Computed values

## Mn2CoGe (F-43m), -1.5% uniaxial strain along [001]
CHGNet 0.3.0 (machine-learned potential) results
atomic volume: 11.8 Å^3/atom

## Rh2PdAuNi4Ge4 (I4mm), +1.6% (001) biaxial strain
r2SCAN+SOC results
atomic volume: 13.7 Å^3/atom

## Y2HfTi3Ir4 (C222), uniaxial [100] strain of +0.8%
HSE06 results
atomic volume: 19.8 Å^3/atom

## TaMoSi (P-62m)
AM05 results
atomic volume: 15.0 Å^3/atom

## AlCd (P-6m2), 3 + 3 superlattice
HSE06 results
atomic volume: 19.8 Å^3/atom

## Ca2MgN2 (C2/m), -0.5% biaxial strain in the (001) plane
AM05 results
atomic volume: 17.0 Å^3/atom

## MnPd2PtO6 (Cmmm), +0.75% (001) biaxial strain
r²SCAN results
atomic volume: 11.3 Å^3/atom

## H2MgO2 (Cm)
r2SCAN+D3(BJ)-ATM results
atomic volume: 7.7 Å^3/atom
measured: H2MgO2 (P-3m1): volume = 8.15 Å³/atom (diffraction)

## Pb2TeBrCl (C2/m)
r2SCAN+rVV10 results
atomic volume: 33.5 Å^3/atom

## NbTiN (P31m)
MACE-MPA-0 (machine-learned potential) results
atomic volume: 13.1 Å^3/atom

## La2YO3 (P-3m1)
WC results
atomic volume: 15.5 Å^3/atom

## Ba4PdPt3Te4 (C2)
r²SCAN results
atomic volume: 29.3 Å^3/atom